Calculated properties

[HSE06] BaSrBiAsO6 (space group R3): volume = 14 Å³ per atom
[TPSS] Ag2SnSTeSe (space group #9) (remark: doubtful: it includes the strain energy of another functional's geometry): energy of formation = -0.1 eV per atom
[r2SCAN+D4] K2ZnCdSTe2 (space group Cm): mean electronic relative permittivity = 5.227, long-wavelength refractive index (mean over directions) = 2.286
[HSE06] TaMo5 (space group #65) (remark: without LO-TO splitting): top optical phonon = 292 cm⁻¹
[HSE06+D3(BJ)] CdSbBr (space group #11), at the lattice parameters of CdSbI: calculated band gap = 0.7 eV
[PBEsol] magnesium oxide (space group #186): lowest optical phonon at the zone centre (negative if imaginary) = 47.43 cm⁻¹
[HSE06] Y2AlN3 (space group #71), +1.6% isotropic strain within the (010) plane: calculated smallest direct gap = 2.276 eV
[r2SCAN0] InGa2P3 (space group #186): calculated smallest direct gap = 2.605 eV
[PET-MAD-S 1.6 (machine-learned potential)] ordered Cs0.5K0.5Br (space group #166), at 3 gigapascals (remark: without LO-TO splitting): top optical phonon = 155 cm⁻¹
[PBEsol] half-Heusler ScPtSb: density = 9.552 g/cm³, mean distance to the nearest neighbour = 2.734 Å, lattice constant a = 6.313 Å, mean distance from the Sc site to its 4 nearest neighbours = 2.734 Å [experimental value: a = 6.312 Å (powder)]
[r2SCAN] In4N2PAs (space group I-42m): lowest optical phonon at the zone centre (negative if imaginary) = 80.75 cm⁻¹
[HSE06] ScMnRhPt (space group F-43m): volume = 16 Å³ per atom